Computed values

r2SCAN shifted to the HSE06 gap run on SrCu2SiS4 (space group I222, #23) finished: calculated onset above band gap = 0.90 eV, onset of direct absorption at 10 per μm = 3.41 eV, direct absorption at 589 nm = 0.35 per μm, efficiency of an ideal solar cell 0.5 μm thick by direct absorption = 10.9 %
r²SCAN run on Pt3Zn (space group C2/m, #12) finished: states at the Fermi level = 0.81 per eV per atom
r²SCAN run on Hf6Rh5Zn (space group Immm, #71) finished: states at Fermi level with spin-orbit coupling = 0.76 per eV per atom, cohesive energy with spin-orbit coupling = 6.09 eV/atom
r²SCAN run on ZrMoAl (space group Amm2) finished: mean Bader charge (Zr) = 1.26 e, mean Bader charge (Mo) = -1.41 e, mean Bader charge (Al) = 0.16 e
r²SCAN run on SrYAu2Ge2 (space group P-3m1) finished: states at the Fermi level per eV per atom of its element (Sr 4d) = 0.47, states at the Fermi level per eV per atom of its element (Y 4d) = 0.72, states at the Fermi level per eV per atom of its element (Au 5d) = 0.22, states at the Fermi level per eV per atom of its element (Ge 4s) = 0.015, states at the Fermi level per eV per atom of its element (Ge 4p) = 1.12
r²SCAN run on Pd8AlSb2 (space group C2/m, #12) finished: interband ε2 (0.5 eV) = 92, interband ε2 (0.75 eV) = 50, interband ε2 (1 eV) = 27, interband ε2 (1.25 eV) = 25, interband ε2 (1.5 eV) = 20, interband ε2 (2 eV) = 19
r²SCAN run on Zr2CoRh (space group Pmc21, #26) finished: volume = 17.2 Å³ per atom
HSE06 run on ScZr2N3 (space group P-3m1, #164) finished: calculated band gap = 0.00 eV
r²SCAN run on In4Sn (space group C2/m, #12) finished: absorption of a small sphere in water (400 to 700 nm) = 4.4 μm²/μm³, absorption of a small sphere in water (700 to 1350 nm) = 1.3 μm²/μm³
r²SCAN run on CaGa8 (space group I4/mmm, #139) finished: states at the Fermi level = 0.35 per eV per atom
r²SCAN run on Ga2(HPO3)3·4H2O (space group P21, #4) finished: volume = 10.1 Å³ per atom [observed: volume = 10.00 Å³/atom (293 K, diffraction)]
r²SCAN run on Zr3BP (space group Cmcm, #63) finished: reflectance (450 nm) = 45 %, reflectance (550 nm) = 48 %, reflectance (633 nm) = 51 %, reflectance (650 nm) = 51 %